DFT results

1. Co2B (101) surface (#140), film thickness 4.8 Å: DFT-PBEsol work function Φ 4.89 eV
2. Sr4As2O, (100)-oriented slab, film thickness ~7 Å, plane indexed on the ordered lattice: PBE+D3 work function Φ 2.83 eV
3. LaRhGe3 (I4mm), (100) surface, 6.6 Å film: LDA+SOC work function Φ 4.20 eV
4. bct In (100) surface, film thickness 16.8 Å: r2SCAN+SOC work function Φ 3.97 eV; vs lab value: In (I4/mmm): work function 4.12 eV
5. Al2SbP (R3m), (11-20) surface, 6.2 Å film: DFT-PBEsol work function Φ 5.15 eV
6. WMo2 (001) surface (#69), film thickness 13.4 Å: DFT-PBE work function Φ 4.50 eV
7. Hf2ZrCN2 (010) surface (#44), film thickness 6.8 Å: DFT-PBEsol work function Φ 2.61 eV
8. ordered TiS0.5Te1.5, two-dimensional crystal: DFT (LDA) work function Φ 5.03 eV
9. Li2TaSbN4 (010) surface (#12), film thickness 4.6 Å: hybrid DFT (HSE06) (remark: doubtful: the step to a band edge, which was taken from another method's bands, may not hold here) work function Φ 4.80 eV
10. NiCu2 (010) surface (#71), film thickness 8.8 Å: DFT-PBEsol work function Φ 4.88 eV
11. Ti2C (Fd-3m), (001) surface, 8.6 Å film: DFT-PBEsol work function Φ 3.85 eV
12. Ti2Te2P, sheet: DFT (r2SCAN) work function Φ 5.03 eV
13. TiCrSi2 (Imm2), (100) surface, 8.9 Å film: DFT-PBE (remark: doubtful) work function Φ 3.72 eV
14. YAlGe (100) surface (#63), film thickness 6.1 Å: DFT (LDA) work function Φ 3.72 eV
15. bcc Fe (Im-3m), (110) surface, 7.9 Å film: DFT (r2SCAN) work function Φ 5.01 eV; vs lab value: work function 5.05 eV (bcc, single crystal, (110) face)
16. HfNiSi2 (100) surface (#31), film thickness 7.7 Å: vdW-DF work function Φ 3.99 eV
17. C (#166), two-dimensional crystal, 1-layer: DFT (LDA) (remark: doubtful) work function Φ 4.49 eV; vs lab value: C (graphene): work function 4.5 eV (monolayer, neutral graphene)
18. GdZnSi (11-20) surface (#187), film thickness 6.1 Å: DFT-PBEsol work function Φ 4.03 eV
19. Pd5Cu2 (C2/m), (100) surface, 16.4 Å film: DFT-PBEsol work function Φ 4.99 eV
20. GeSi4C (010) surface (#44), film thickness 3.6 Å: DFT (LDA) work function Φ 4.85 eV
21. GaAl2N3 (P-3m1), (11-20) surface, 4.4 Å film: PBEsol+D3 work function Φ 4.51 eV
22. PdCo2Si6 (10-11) surface (#164), film thickness 9.3 Å: DFT-PBE work function Φ 5.04 eV
23. In5P3Bi2 (100) surface (#119), film thickness 6.6 Å: DFT-PBEsol work function Φ 4.47 eV
24. TiSSe (P3m1), sheet, 4 layers: DFT-PBEsol (remark: doubtful) work function Φ 5.56 eV
25. LiAuAsCl (010) surface (#59), film thickness 7.1 Å: PBE+D3(BJ) work function Φ 4.75 eV
26. HfSnS2Se2 (#6), two-dimensional crystal, 1-layer: DFT (LDA) (remark: doubtful) work function Φ 6.03 eV
27. PdAl2 (111) surface (#225), film thickness 17.2 Å: MS2 work function Φ 4.15 eV
28. CuAl4 (001) surface (#71), film thickness 7.0 Å: revPBE work function Φ 3.93 eV
29. TiVSi4 (Amm2), (010) surface, 3.5 Å film: DFT-PBEsol work function Φ 4.41 eV
30. NiFe (10-10) surface (#166), film thickness 3.6 Å: DFT-PBEsol work function Φ 4.68 eV
31. InVC2 (10-10) surface (#186), film thickness 11.8 Å: optB88-vdW work function Φ 4.92 eV
32. β-tin-type InSb (100) surface, film thickness 17.9 Å: DFT (r2SCAN) work function Φ 4.27 eV; vs lab value: InSb (F-43m): work function 4.62 eV